monoclinic HfV₃Si₃Ge (Pm, #6) by PET-OMat-S (machine-learned potential) -> atomic volume 14.6 Å3/atom
monoclinic In₃As₂Sb (Cm, #8) by DFT (LDA) -> atomic volume 29.8 Å3/atom
tetragonal SiGe₂N₄ (I4̄2d, #122), (001) biaxial strain, ε = -1% by DFT (PBEsol) -> atomic volume 10.6 Å3/atom
hexagonal Na₆CTe (P6̄m2, #187) by DFT (LDA) -> atomic volume 23.7 Å3/atom
α-cristobalite-like CO₂ by DFT (LDA) -> atomic volume 7.3 Å3/atom [measured: CO2 (Pa-3): volume = 14.82 Å³/atom (150 K, diffraction)]
HfZrMoN3 (P3m1), -2.4% biaxial strain in the (0001) plane by MACE-MPA-0 (machine-learned potential) -> atomic volume 11.1 Å3/atom
trigonal SnTi₂CGe₂ (P3m1, #156) by rev-vdW-DF2 -> atomic volume 18.9 Å3/atom
trigonal HfVTiN₃ (P3̄m1, #164), P3̄m1 ordered phase, 0% dissimilar pairs by PET-OMat-S (machine-learned potential) -> atomic volume 10.1 Å3/atom